TASK predicts that Mg4SSe3 in Cm has a calculated smallest valence-to-conduction band gap at the same k-point of 5.239 eV.
HSE12s gives Li2AgBiBr6 in R3 (+3% biaxial strain in the (0001) plane, other dimensions held) a calculated smallest valence-to-conduction band gap at the same k-point of 4.053 eV.
r2SCAN+D3(BJ) gives Cu2Ga2Se3Te in C2 a calculated smallest valence-to-conduction band gap at the same k-point of 0.572 eV.
HSE06 gives Mg3BN3 in P4/mmm (biaxial ε_∥ = +2%, (001) plane) a calculated smallest valence-to-conduction band gap at the same k-point of 1.296 eV.
PBEsol gives SnSi2 in C2/m a calculated smallest valence-to-conduction band gap at the same k-point of 0.544 eV.
GW (G0W0@HSE06) gives NaLiTeO4 in I-4 a calculated smallest valence-to-conduction band gap at the same k-point of 7.129 eV.
MN15 predicts that KSeO2F in P21/m (uniaxial strain ε = +1.6% along [100]) has a calculated smallest valence-to-conduction band gap at the same k-point of 7.208 eV.
HSE06 predicts that Rb2YSbTe4 in P2/m (lattice fixed to that of K2YSbTe4) has a calculated smallest valence-to-conduction band gap at the same k-point of 1.826 eV.
r²SCAN gives B1 CaO (uniaxial ε_[110] = +1.6%, ε_⊥ = 0) a calculated smallest valence-to-conduction band gap at the same k-point of 4.537 eV. As measured, unstrained CaO (NaCl type, Fm-3m) has a smallest direct gap of 6.88 eV (single crystal, 2 K, direct gap at X point).
r2SCAN+D3(BJ)-ATM predicts that ZnN6 in C2 (biaxial ε_∥ = -2.4%, (001) plane) has a calculated smallest valence-to-conduction band gap at the same k-point of 3.774 eV.
HSE06+D3(BJ) gives HfSe2 in R-3m a calculated smallest valence-to-conduction band gap at the same k-point of 2.147 eV. In experiments on HfSe2 (1T, P-3m1), the smallest direct gap is 2.02 eV (reflectivity).
HSEsol gives NaSrInF6 in P312 a calculated smallest valence-to-conduction band gap at the same k-point of 7.777 eV.